Calculated properties

## ScInAl2N4 (P3m1), neutral Al vacancy (site 3 of 4), 48-atom cell
HSE06 results
remark: doubtful
calculated largest gap near E<sub>F</sub>: 0.569 eV

## CuTl<sub>2</sub>AsO<sub>4</sub> (P2<sub>1</sub>, No. 4), Sb<sub>As</sub> defect, 1 in 4
CAM-B3LYP results
calculated largest gap near E<sub>F</sub>: 6.017 eV
calculated ε(lowest unoccupied) − ε(highest occupied): 6.017 eV

## fergusonite TaYO<sub>4</sub> (C2/c, No. 15), Cu<sub>Ta</sub> defect, 25% Cu
HSE06 results
calculated largest gap near E<sub>F</sub>: 2.770 eV
total magnetic moment per cell: 2 μ_B
largest on-site spin moment: 0.821 μ_B
lab value: undoped TaYO4 (C2/c): optical gap = 5.0 eV (single crystal, absorption edge from Tauc plots of polarized transmittance)

## Zn<sub>3</sub>MgTe<sub>4</sub> (Amm2, No. 38), Cu<sub>Zn</sub> defect (site 2 of 2), 1 in 12
r²SCAN results
calculated largest gap near E<sub>F</sub>: 1.692 eV
calculated ε(lowest unoccupied) − ε(highest occupied): 0.000 eV
lab value: undoped Zn3MgTe4 (alloy, F-43m): band gap = 2.4 eV (UV-vis-NIR transmittance)

## Mo<sub>4</sub>S<sub>2</sub>Se<sub>5</sub>Te (Pm, No. 6), vanadium-on-Mo substitution (next to 2 S, 3 Se and 1 Te), 1 in 16
r2SCAN+D3(BJ) results
calculated largest gap near E<sub>F</sub>: 0.539 eV
calculated ε(lowest unoccupied) − ε(highest occupied): 0.000 eV

## Cu<sub>2</sub>SiS<sub>3</sub> (Cmc2<sub>1</sub>, No. 36), Ni<sub>Cu</sub> defect, 1 in 12
HSE06 results
calculated largest gap near E<sub>F</sub>: 2.343 eV
calculated ε(lowest unoccupied) − ε(highest occupied): 2.343 eV
total magnetic moment per cell: 1 μ_B
largest on-site spin moment: 0.948 μ_B
lab value: undoped Cu2SiS3 (Cc): band gap = 2.56 eV (powder)

## FeRbS<sub>2</sub> (C2/m, No. 12)
GW (G0W0 from r2SCAN) results
calculated largest gap near E<sub>F</sub>: 2.937 eV
calculated ε(lowest unoccupied) − ε(highest occupied): 2.937 eV

## WHfO<sub>5</sub> (Cc, No. 9), Nb<sub>W</sub> defect, 1 in 4
GGA-PBEsol results
calculated largest gap near E<sub>F</sub>: 2.392 eV
calculated ε(lowest unoccupied) − ε(highest occupied): 0.022 eV

## Zn<sub>2</sub>MgTe<sub>3</sub> (Cmc2<sub>1</sub>, No. 36), Va<sub>Mg</sub><sup>×</sup> defect, 24-atom cell
HSE06 results
remark: doubtful: the moment doesn't fit the electron count, so bands are partly filled on this k-mesh
calculated largest gap near E<sub>F</sub>: 1.905 eV
calculated ε(lowest unoccupied) − ε(highest occupied): 0.000 eV
total magnetic moment per cell: 1 μ_B
largest on-site spin moment: 0.279 μ_B

## Ruddlesden-Popper SnBa<sub>2</sub>O<sub>4</sub>, Li<sub>Sn</sub> defect, 1 in 5
PBE0 results
calculated largest gap near E<sub>F</sub>: 2.950 eV
calculated ε(lowest unoccupied) − ε(highest occupied): 0.000 eV
total magnetic moment per cell: 3 μ_B
largest on-site spin moment: 0.839 μ_B

## BiTl<sub>2</sub>LaSe<sub>4</sub> (P2/m, No. 10), Sb<sub>Bi</sub> defect, 1 in 4
HSE06 results
calculated largest gap near E<sub>F</sub>: 1.077 eV
calculated ε(lowest unoccupied) − ε(highest occupied): 1.077 eV

## Cs2PdSb2 (C2/c)
HSE06 results
calculated largest gap near E<sub>F</sub>: 1.310 eV
calculated ε(lowest unoccupied) − ε(highest occupied): 1.310 eV

## ZnSn<sub>3</sub>Mg<sub>2</sub>O<sub>6</sub> (Pm, No. 6)
HSE06+D3(BJ) results
calculated largest gap near E<sub>F</sub>: 1.843 eV
calculated ε(lowest unoccupied) − ε(highest occupied): 1.843 eV

## Cd5ZnSe2Te4 (P3m1), Br substituting for Te (site 2 of 4), 1 in 16
HSE06 results
calculated largest gap near E<sub>F</sub>: 0.857 eV
calculated ε(lowest unoccupied) − ε(highest occupied): 0.000 eV

## GaSc<sub>3</sub>N<sub>4</sub> (Pmmm, No. 47), Zr<sub>Sc</sub> defect (site 3 of 4), 16.7% Zr
HSE06 results
calculated largest gap near E<sub>F</sub>: 0.957 eV
calculated ε(lowest unoccupied) − ε(highest occupied): 0.000 eV

## Zn<sub>2</sub>Hg<sub>2</sub>Se<sub>3</sub>Te (R3m, No. 160), Va<sub>Zn</sub><sup>×</sup> defect (site 1 of 2), 32-atom cell
HSE06 results
calculated largest gap near E<sub>F</sub>: 0.552 eV
calculated ε(lowest unoccupied) − ε(highest occupied): 0.000 eV

## ZnTlCl<sub>3</sub> (C2/m, No. 12), Va<sub>Tl</sub><sup>×</sup> defect, 30-atom cell
B3PW91 results
calculated largest gap near E<sub>F</sub>: 4.009 eV
calculated ε(lowest unoccupied) − ε(highest occupied): 1.249 eV
total magnetic moment per cell: 1 μ_B
largest on-site spin moment: 0.327 μ_B

## Pb<sub>6</sub>SSe<sub>3</sub>Te<sub>2</sub> (P4mm, No. 99)
DD-RSH-CAM+SOC results
calculated largest gap near E<sub>F</sub>: 0.225 eV
calculated ε(lowest unoccupied) − ε(highest occupied): 0.225 eV

## SiGe (Imm2)
r²SCAN results
calculated largest gap near E<sub>F</sub>: 0.699 eV
calculated ε(lowest unoccupied) − ε(highest occupied): 0.699 eV
lab value: Si0.5Ge0.5 (alloy, amorphous): optical gap = 1.45 eV (film, hydrogenated a-Si,Ge:H, about 50 at.% Ge, glow discharge, Tauc plot)

## Nb<sub>4</sub>HgTl<sub>11</sub>S<sub>16</sub> (I-4m2, No. 119)
r²SCAN results
calculated largest gap near E<sub>F</sub>: 1.373 eV
calculated ε(lowest unoccupied) − ε(highest occupied): 0.325 eV

## WSrO<sub>4</sub> (C2/c, No. 15)
PBE0-1/3 results
calculated largest gap near E<sub>F</sub>: 7.815 eV
calculated ε(lowest unoccupied) − ε(highest occupied): 7.815 eV

## Zn<sub>4</sub>Cd<sub>4</sub>S<sub>3</sub>Se<sub>5</sub> (P3m1, No. 156), Ag<sub>Cd</sub> defect (site 2 of 4), 8.33% Ag
HSE06 results
remark: doubtful: the k-mesh, or the interpolation on it, may be too coarse
calculated largest gap near E<sub>F</sub>: 1.504 eV

## Ga3Al5P8 (Amm2), As substituting for P (site 5 of 6), 1 in 16
r²SCAN results
calculated largest gap near E<sub>F</sub>: 1.804 eV
calculated ε(lowest unoccupied) − ε(highest occupied): 1.804 eV

## α-AlF<sub>3</sub> (R-3c, No. 167)
mBJ results
calculated largest gap near E<sub>F</sub>: 11.52 eV
calculated ε(lowest unoccupied) − ε(highest occupied): 11.52 eV
lab value: band gap = 11.0 eV (approximate value)